AM05 predicts that Bi2FeHfO6 (010) [No. 14] (9.0-Å-thick slab) has an E_vac − E_CBM of 3.79 eV.

rev-vdW-DF2 gives a 2D sheet of Janus SSeSn (layer count 1) (remark: doubtful) an E_vac − E_CBM of 5.63 eV.

vdW-DF2 predicts that AlO3V (100) [No. 11] (4.9-Å-thick slab) (remark: not the ground state) has an E_vac − E_CBM of 4.52 eV.

HSE06 gives the (100) surface of SnSe [I4/m] (11.4 Å film) an E_vac − E_CBM of 3.59 eV. Measurements on SnSe (orthorhombic (GeS-type, Pnma)) find an electron affinity of 4.03 eV ((100) face, photoemission plus optical absorption).